full-Heusler AsCo2Mn / r²SCAN / volume per atom 11.8 Å³ per atom
ZrGe8Si3Se24 [P1], (122) surface / r²SCAN+rVV10 / surface energy 0.55 J/m^2
KSrCaNF2 [P3m1], (01-13) surface / r²SCAN / surface energy 0.54 J/m^2
CuMgO4Sb [Imma, #74] / r²SCAN / formation energy per atom -1.66 eV/atom
AsGaS4 [I-4, #82] / DD-r²SCANH with spin-orbit coupling / calculated energy band gap 3.14 eV
CaSiSr [Pnma, #62] / HSE / calculated Eg^dir 0.86 eV
Mg2SnTe4 [I-4, #82], compare: mixture / RPBE / bandgap computed using the RPBE functional 0.91 eV
LaCuOSe [P4/nmm] / HSE / magnetic moment 0.00 Bohr magnetons per atom
Bi4Ti3O12 [I4/mmm] / HSE / volume per atom 12.4 Å³ per atom; vs lab value: Bi4Ti3O12 (Fmmm): volume 12.97 Å³/atom (diffraction)
AlBeGa4Ir6 [P4mm, #99] / r²SCAN / bulk elastic modulus 254 GPa
Zr3Ti3ZnSb [R3] / r²SCAN+rVV10 / formation energy per atom -0.26 eV/atom
FeO3V [P-1, #2] / r²SCAN+U / volume per atom 10.4 Å³ per atom
Gd2O5Ti [C2/c, #15] / HSE / volume per atom 12.9 Å³ per atom
HgNdRuSi [P4/nmm, #129] / r²SCAN / volume per atom 22.0 Å³ per atom
Al7Ti3 [P-4m2, #115], (112) face / r²SCAN / surface energy 1.81 J/m^2
AsO4Ta [I-4, #82] / r²SCAN / formation energy per atom -2.31 eV/atom
AlInRhZr7 [P4mm, #99] / r²SCAN / magnetic moment 0.00 Bohr magnetons per atom
CoFeSi4 [P4/mmm, #123] / r²SCAN / formation energy per atom -0.23 eV/atom
Ca9In10Si12O48 [F222] / HSE / calculated energy band gap 4.53 eV
magnesium hafnate [Pnma, #62] / r²SCAN / bulk elastic modulus 180 GPa
Ga2HgLiNaS6Zn [C2, #5] / HSE / magnetic moment 0.00 Bohr magnetons per atom
GaO6TaZr [P321, #150] / r²SCAN / modulus of rigidity 97 GPa / Young's modulus of elasticity 254 GPa
Zn2Ga2O5 [R3m] / r²SCAN / volume per atom 10.9 Å³ per atom
O7Tl2W2 [P2_1/c, #14], (010) face / r²SCAN+U+rVV10 / VBM depth below vacuum 5.91 eV